Calculated properties

formula; symmetry; system; experiment; method; calculated E_gap [eV]
monoclinic Hf₂PtSe₃STe₂; No. 8; under biaxial strain of +3% in the (001) plane; -; M05; 1.6
orthorhombic CdZnTe₂; No. 25; under biaxial strain of +2% in the (001) plane; -; AM05; 0.7
LiCa4B3N6; Im-3m; -; -; SOGGA11-X; 5.2
trigonal SrPbTeO₆; No. 149; applied [0001]–[112̄0] shear of +3%; -; r2SCAN0; 4.4
delta′-dititanium nitride; No. 141; -; -; hybrid DFT (HSE06); 0.0
wolframite-type gallium tantalate; No. 13; -; band gap 4.61 eV (powder, diffuse reflectance); PBEsol+U; 3.5
La6Ga2NO; Fm-3m; -; -; DFT (LDA); 0.0
tetragonal HfTaGe; No. 129; -; -; hybrid DFT (HSE06); 0.0